{"formula": "FrKLaAgCl6", "sg": "F-43m", "xc": "TM", "hole effective mass mh* harmonically averaged over directions [m0]": 0.931, "median photon energy hν for optical transitions [eV]": 8.553}
{"formula": "Mg3CdSnO6", "sg": "R3m", "xc": "PET-OMat-S (machine-learned potential)", "incompressibility [GPa]": 102}
{"formula": "TiCo2CuAlGa", "sg": "Amm2", "xc": "PBEsol", "atomic volume [Å3/atom]": 12.2}
{"formula": "Fe3SnS2", "sg": "P63/mmc", "xc": "rVV10", "magnetic moment [Bohr magnetons per atom]": 1.20}
{"formula": "Na2Ga2GeSn", "sg": "P-6m2", "xc": "PBEsol+SOC", "remark": "doubtful", "average DOS within approximately ±0.2 eV of the Fermi level [states/eV per atom]": 0.333}
{"formula": "TiCu3Al8", "sg": "C222", "xc": "AM05", "average DOS within approximately ±0.4 eV of the Fermi level [states/eV per atom]": 0.411}
{"formula": "C6H12N2Te4Sn", "sg": "C2/c", "xc": "rVV10", "mean distance between the Te site and its first-shell neighbors [Å]": 2.136}
{"formula": "KCdCO3H", "sg": "P-6m2", "xc": "HSE06@PBE", "calculated Eg^dir [eV]": 3.053}
{"formula": "MgGeO3", "sg": "P21/m", "case": "at 2 gigapascals", "xc": "HSE06+D3", "calculated Eg [eV]": 5.22, "experimental value": "MgGeO3 (Pbca) at ambient pressure: optical gap 5.68 eV (polycrystal, 295 K, diffuse reflectance)"}
{"formula": "Mg3Hg3S4Se2", "sg": "P3m1", "xc": "r²SCAN", "atomic volume [Å3/atom]": 25.5}
{"formula": "ScTlF6", "sg": "R-3", "xc": "PBEsol", "remark": "doubtful", "hole effective mass mh* harmonically averaged over directions [m0]": 7.171}
{"formula": "PtNiCu2Al6", "sg": "P3m1", "xc": "HSE06", "remark": "doubtful: it includes the strain energy of another functional's geometry", "formation energy per atom [eV/atom]": -0.58}